When HgCd3In8Se16 (P-4m2) is calculated with r2SCAN+rVV10, the shear modulus is 18 GPa and the modulus of elasticity is 50 GPa.

When a (130)-oriented surface of GaZr6N4 (Cmcm, no. 63) is calculated with r2SCAN, the vacuum work function is 3.2 eV.

When CdSiN2 (Pna21) is calculated with r2SCAN+rVV10, the density is 5.94 g/cm^3, the energy above the convex hull of competing phases is -3 meV/atom and the atomisation energy per atom is 4.73 eV per atom.

We ran HSEsol on SrAg15CuCd7Ge8Se32 (P1, no. 1) and found that its magnetic moment per atom is 0.0 Bohr magnetons per atom.

We ran r2SCAN on Sr6SnO8 (Fm-3m, no. 225) and found that its bulk modulus is 92 GPa.

When zircon-type YVO4 is calculated with DD-r2SCANH with spin-orbit coupling, the calculated bandgap energy is 5.6 eV. In experiments on it, the band gap is 3.8 eV (zircon, single crystal, optical absorption and reflectance).

We ran r2SCAN+rVV10 on Sc3RhS6 (C2/c, no. 15) and found that its formation enthalpy is -1.8 eV per atom.

When ThV2O7 (P21/m, no. 11) is calculated with r2SCAN+U, the formation enthalpy is -2.9 eV per atom.

We ran r2SCAN on a (010)-oriented surface of lambda-Ta2O5 (on: cation) and found that its H2O adsorption energy at a metal or metalloid cation site is -1.09 eV, its NH3 adsorption energy at a metal or metalloid cation site is -1.30 eV and its adsorption energy difference (H2O minus NH3) at a metal or metalloid cation site is 0.21 eV.

When MgTa2O6 (P312, no. 149) is calculated with HSE06, the calculated bandgap energy is 5.0 eV. Measurements on MgTa2O6 (P42/mnm) find a band gap of 4.28 eV (absorption edge in optical transmission).

We ran r2SCAN+rVV10 on Cs2HgSnS4 (P21/c, no. 14) and found that its cell volume per atom is 33 Å3/atom.

When GaVSi22O48 (C2) is calculated with r2SCAN, the magnetic moment per atom is 0.0 Bohr magnetons per atom.

We ran PBEsol on LiGeB6 (Cmce, no. 64) and found that its magnetic moment per atom is 0.0 Bohr magnetons per atom.

When Hf3TaC4 (C2/m, no. 12) is calculated with RPBE, the DFT (RPBE) adsorption energy for H* is -0.07 eV.

When CsNbOF4 (C2, no. 5) is calculated with HSE06, the calculated direct band gap is 6.39 eV.

When Hf12N13 (P31m, no. 157) is calculated with r2SCAN, the cell volume per atom is 12 Å3/atom.

We ran r2SCAN on a neutral N vacancy defect (Vac_N) in Y4N3F3 (I213, no. 199) and found that its total magnetic moment change ΔM upon vacancy formation is 1 μB.

When Sn12Ge2IrTaO32 (Fmmm, no. 69) is calculated with HSE06, the formation enthalpy is -1.7 eV per atom.

When a neutral Cu vacancy defect (Vac_Cu) in Cu8Ni4Fe3AlS16 (P-4, no. 81) (Cu-rich chemical potentials) is calculated with r2SCAN, the defect formation energy is 1.1 eV.

We ran r2SCAN on Ti7N8 (P-43m, no. 215) and found that its formation enthalpy is -1.8 eV per atom.

When Li2BaBi4O12 (R-3, no. 148) is calculated with r2SCAN+rVV10, the cell volume per atom is 15 Å3/atom.

We ran r2SCAN+rVV10 on Cs2TcO3F3 (P63mc, no. 186) and found that its energy above the convex hull of competing phases is 30 meV/atom.

When BiAsS4 (P21, no. 4) is calculated with r2SCAN+rVV10, the calculated bandgap energy is 1.7 eV.

When Mn2Ni3Ga (I4/mmm, no. 139) is calculated with r2SCAN, the bulk modulus is 159 GPa.